r2SCAN gives Sr<sub>3</sub>SbBO<sub>3</sub> (space group P6<sub>3</sub>/mmc, hexagonal) a formation energy from the elements of -2.59 eV atom⁻¹. r2SCAN predicts that Ag5InSn (space group C2/c) has a formation energy from the elements of 0.01 eV atom⁻¹. r2SCAN gives Hf<sub>8</sub>C<sub>3</sub>N<sub>2</sub> (space group C2/m, monoclinic) a formation energy from the elements of -1.16 eV atom⁻¹. r2SCAN gives TaScB<sub>4</sub> (space group Immm, orthorhombic) a formation energy from the elements of -0.95 eV atom⁻¹. r2SCAN predicts that ZnHgTeS (space group R3m, rhombohedral) has a formation energy from the elements of -0.37 eV atom⁻¹. Experiment gives LuPO4 (I41/amd) a formation enthalpy of -1956 kJ/mol (powder, 298.15 K, oxide-melt solution calorimetry). r2SCAN gives zircon-type LuPO<sub>4</sub> a formation energy from the elements of -3.26 eV atom⁻¹. Experimentally, Cs2Te (Pnma) has a formation enthalpy of -363 kJ/mol (at 298.15 K, by solution calorimetry). HSEsol predicts that Cs<sub>2</sub>Te (space group Pnma, orthorhombic) has a formation energy from the elements of -1.15 eV atom⁻¹. r2SCAN predicts that NbGeH (space group P-6m2) has a formation energy from the elements of -0.36 eV atom⁻¹. r2SCAN predicts that Pt4SeS3 (space group P-4m2) has a formation energy from the elements of -0.49 eV atom⁻¹. r2SCAN+U predicts that Ti<sub>3</sub>Cr<sub>5</sub>Li<sub>4</sub>O<sub>16</sub> (space group Cm, monoclinic) has a formation energy from the elements of -2.64 eV atom⁻¹. r2SCAN+rVV10 gives In<sub>3</sub>Se<sub>4</sub> (space group I-42m, tetragonal) a formation energy from the elements of -0.57 eV atom⁻¹. r2SCAN predicts that InTi<sub>2</sub>C MAX phase has a formation energy from the elements of -0.79 eV atom⁻¹. r2SCAN gives Zn<sub>2</sub>Ba<sub>3</sub>Ge<sub>2</sub> (space group Immm, orthorhombic) a formation energy from the elements of -0.54 eV atom⁻¹. r2SCAN+rVV10 gives GaCuLaSrO<sub>5</sub> (space group Cc, monoclinic) a formation energy from the elements of -2.56 eV atom⁻¹. r2SCAN predicts that ULu<sub>2</sub>O<sub>6</sub> (space group P2/c, monoclinic) has a formation energy from the elements of -3.69 eV atom⁻¹. HSE06+D3 predicts that ScSb<sub>3</sub>Te<sub>6</sub> (space group P2<sub>1</sub>/m, monoclinic) has a formation energy from the elements of -0.39 eV atom⁻¹. r2SCAN gives Pt<sub>2</sub>La<sub>5</sub>O<sub>12</sub> (space group C2/m, monoclinic) a formation energy from the elements of -2.72 eV atom⁻¹. r2SCAN+D4 predicts that TbHg2 (space group P6/mmm) has a formation energy from the elements of -0.53 eV atom⁻¹. r2SCAN gives Ag<sub>3</sub>NaO<sub>2</sub> (space group Ibam, orthorhombic) a formation energy from the elements of -0.58 eV atom⁻¹. r2SCAN gives RuCoSe<sub>4</sub> (space group P2<sub>1</sub>/c, monoclinic) a formation energy from the elements of -0.41 eV atom⁻¹. r2SCAN gives Y3Ni6Zn5 (space group Immm) a formation energy from the elements of -0.38 eV atom⁻¹. r2SCAN predicts that Fe<sub>4</sub>CaSb<sub>12</sub> skutterudite has a formation energy from the elements of -0.08 eV atom⁻¹. r2SCAN gives TiGe (space group Pnma, orthorhombic) a formation energy from the elements of -0.63 eV atom⁻¹. r2SCAN gives Ga<sub>4</sub>RhNi<sub>3</sub> (space group P4/mmm, tetragonal) a formation energy from the elements of -0.43 eV atom⁻¹.